Calculated properties

compound, symmetry, system, method, remark, result, measured
Nb2TiRe, P2/m, (001) in-plane biaxial strain of -2.4%, PBEsol, -, "density of states within about 0.2 eV of the Fermi level 1.075 states/eV per atom; energy relative to the unstrained cell 17.10 meV/atom; mean in-plane stress, positive in tension -6.512 GPa", -
MgZnO2, Pmmn, -, PBE, -, calculated smallest direct gap 2.030 eV, "MgZnO2 (alloy, P63mc): band gap 4.5 eV (film)"
TiO2 (titanium dioxide), P3221, (0001) in-plane biaxial strain of +0.8%, PW91, without LO-TO splitting, highest zone-center phonon 962 cm-1, "unstrained TiO2 (rutile, P42/mnm): highest zone-centre phonon 826 cm⁻¹ (B2g, highest Raman-active mode)"
Li8GeO6, P63cm, +3% [1-100] uniaxial strain, PET-OMAD-S (machine-learned potential), -, "energy relative to the unstrained cell 3.036 meV/atom; uniaxial stress, positive in tension 3.446 GPa", -
W3MoO12, Pmm2, +0.8% biaxial strain in the (001) plane, PET-MAD-S 1.6 (machine-learned potential), -, "energy relative to the unstrained cell 2.065 meV/atom; mean in-plane stress, positive in tension 2.976 GPa", -
Ba2FeNbO6, P4/mmm, -, PBEsol+U, not the ground state, magnetic moment 0.50 μB/atom, -
Sr3ZrTi2O9, P-3m1, -, rigid-ion Morse (force field), -, shear modulus (Hill average) 92.41 GPa; Young's modulus (Hill average) 234.8 GPa; elastic constant C11 297.7 GPa; elastic constant C12 110.1 GPa; elastic constant C13 102.4 GPa; elastic constant C33 307.3 GPa, -
Mo2S2SeTe, P3m1, -1.5% biaxial strain in the (0001) plane, PBE+D3(BJ), -, lattice constant a 3.215 Å; lattice constant c 12.65 Å; density 6.785 g/cm³; mean distance to the nearest neighbour 2.470 Å; shortest distance from Mo to its first shell of neighbours 2.393 Å; longest distance from Mo to its first shell of neighbours 2.703 Å, -
CoFe, P3m1, -, MACE-MPA-0 (machine-learned potential), -, volume 11.6 Å³/atom, CoFe (Pm-3m): volume 11.66 Å³/atom (diffraction)
Sn7Si5, C2, -, HSEsol, -, calculated smallest direct gap 0.836 eV, -
MnCoSn2O6, R3, -, PBE, -, magnetic moment 0.19 μB/atom, -
Bi3AsO7, P-1, +0.5% biaxial strain in the (001) plane, SevenNet-l3i5 (machine-learned potential), -, volume 14.7 Å³/atom, -
Mn2Ir2O7, Fd-3m, -, r2SCAN, -, magnetic moment 0.55 μB/atom, -
AuGaSe2, P4/nmm, -, PBE+D3(BJ), -, density of states within about 0.2 eV of the Fermi level 0.268 states/eV per atom, -
Au3Ag5, Pm, -, PBEsol, -, lattice constant a 6.855 Å; lattice constant b 2.852 Å; lattice constant c 6.873 Å; density 13.99 g/cm³; mean distance to the nearest neighbour 2.852 Å; β of the conventional cell 93.08 °, -
4H-cadmium iodide, -, -, PBE+D3(BJ), -, volume 35.4 Å³/atom, CdI2 (P3m1): volume 35.47 Å³/atom (diffraction)
InTlAlAs3, Cm, -, PET-OMat-S (machine-learned potential), -, shear modulus (Hill average) 26.33 GPa; Young's modulus (Hill average) 67.10 GPa; Poisson's ratio (Hill average) 0.274; longitudinal speed of sound in a polycrystal 3.880 km/s; transverse speed of sound in a polycrystal 2.164 km/s; elastic Debye temperature 235.9 K, -
Pb2SeTe, R-3m, -, LDA, -, bulk modulus 54 GPa, -
cinnabar-type cadmium telluride, P3221, -, LDA+SOC, -, elastic constant C44 20.91 GPa; Poisson's ratio (Hill average) 0.337; longitudinal speed of sound in a polycrystal 3.311 km/s; transverse speed of sound in a polycrystal 1.642 km/s; elastic Debye temperature 177.9 K, "CdTe (F-43m): Debye temperature 160 K (calorimetric, limit T to 0 K); CdTe (zincblende, F-43m): Poisson's ratio 0.41, longitudinal speed of sound 3.35 km/s, transverse speed of sound 1.7 km/s (300 K)"
Sb2PClI2, Pmc21, cell parameters taken from Sb2AsClI2, LDA, -, hole mass (harmonic mean over directions) 0.983 m_e, -
YSc3InN5, Cmcm, -, revPBE, -, electron effective mass 0.30 m_e, -
SiGe3O8, Immm, (001) in-plane biaxial strain of -2%, rigid-ion Morse (force field), -, "energy relative to the unstrained cell 16.05 meV/atom; mean in-plane stress, positive in tension -14.59 GPa", -
TeMoO6, P4mm, -, PBE, -, shear modulus (Hill average) 102.5 GPa; Young's modulus (Hill average) 253.0 GPa; elastic constant C11 320.2 GPa; elastic constant C12 178.9 GPa; elastic constant C13 34.35 GPa, -
RhCu2Al6, I4/mmm, pressurized to 3 GPa, LDA, -, lattice constant a 4.008 Å; lattice constant c 17.08 Å; density 4.744 g/cm³; mean distance to the nearest neighbour 2.452 Å, -
HfNiGe, F-43m, (001) in-plane biaxial strain of +2%, GW (G0W0@PBE), -, calculated band gap 0.98 eV, -
B2 AuZn, Pm-3m, -, PET-OMAD-S (machine-learned potential), -, shear modulus (Hill average) 20.46 GPa; Young's modulus (Hill average) 58.32 GPa; elastic constant C11 135.3 GPa; elastic constant C12 127.6 GPa; elastic constant C44 51.18 GPa; Poisson's ratio (Hill average) 0.425, "C11 147.4 GPa (single crystal, experiment), C12 133.9 GPa (single crystal, experiment), C44 66.6 GPa (single crystal, 0 K, resonant ultrasound spectroscopy)"
trigonal selenium, -, applied [1-100]–[0001] shear of +6.75%, LDA, -, lowest optical phonon at the zone centre (negative if imaginary) 122.9 cm⁻¹, -
InSnTe2, P4/mmm, -, PBEsol, -, calculated band gap 0.00 eV, -
NbZr2O6, Immm, (001) in-plane biaxial strain of -0.8%, PBE, -, lattice constant a 3.568 Å; lattice constant b 5.023 Å; lattice constant c 10.89 Å; density 6.323 g/cm³; mean distance to the nearest neighbour 2.178 Å; shortest distance from O to its first shell of neighbours 2.165 Å, -
Sb2Se3 (antimony selenide), Pnma, "(100) in-plane biaxial strain of +1.5%, no out-of-plane cell relaxation", PET-MAD-S 1.6+D3(BJ) (machine-learned potential), -, "energy relative to the unstrained cell 2.664 meV/atom; mean in-plane stress, positive in tension 0.972 GPa", -
Li2TaNbO6, R3, (0001) in-plane biaxial strain of +1.6%, r2SCAN, -, calculated smallest direct gap 4.035 eV, -
TaNb2C3, P-3m1, -, PET-OMAD-S (machine-learned potential), -, volume 11.0 Å³/atom, -